First-principles data

| Crystal | Symmetry | System | Method | Remark | Cell volume per atom [Å³/atom] | experimental value |
|---|---|---|---|---|---|---|
| VZrPt2S8 | P3m1, No. 156 | - | rev-vdW-DF2 | - | 19.1 | - |
| In4Al3NAs6 | R3m, No. 160 | - | GAM | - | 25.7 | - |
| Ca3SiO | Pnma, No. 62 | ε_[100] = -1.5%, uniaxial | PBEsol | - | 20.1 | unstrained Ca3SiO (Pnma): volume = 20.98 Å³/atom (diffraction) |
| GeH2Cl2 | C2/m, No. 12 | - | LDA | doubtful: it relaxed to a cell whose proportions differ from the given one's by over 8% | 18.7 | - |
| WMo2Te6 | C2/m, No. 12 | (001) biaxial strain, ε = +2.4% | rVV10 | - | 27.6 | - |
| LaCrC2 | Amm2, No. 38 | under 2 GPa | PET-OMat-S (machine-learned potential) | - | 14.3 | - |
| ZrAgF6 | Fm-3m | - | r2SCAN | - | 18.6 | - |
| Ag8Sn2Sb | C2/m, No. 12 | - | PBEsol | - | 19.7 | - |
| NpZn3 | Pm-3m, No. 221 | - | r2SCAN | not the ground state | 19.4 | - |
| LiAlTiSe4 | I-4, No. 82 | - | r2SCAN | - | 26.1 | - |
| Bi4S3Te3 | Cm | - | rev-vdW-DF2 | doubtful: it relaxed to a cell whose proportions differ from the given one's by over 8% | 30.1 | - |
| Na3P | Pm-3m | - | HISS | - | 41.1 | Na3P (P63/mmc): volume = 23.32 Å³/atom (165 K, diffraction) |
| FePtNi2Si5 | Imm2, No. 44 | - | r2SCAN | doubtful | 13.5 | - |
| C2H6Zn | P2_1/c, No. 14 | under 2 GPa | rVV10 | - | 8.4 | - |
| C18H12N4 | P-1, No. 2 | under 0.5 GPa | r2SCAN+D3(BJ) | - | 10.1 | C18H12N4 (P-1) at ambient pressure: volume = 11.19 Å³/atom (295 K, diffraction) |
| Zr3CN2 | P-6m2, No. 187 | - | PET-OMat-S (machine-learned potential) | - | 12.5 | - |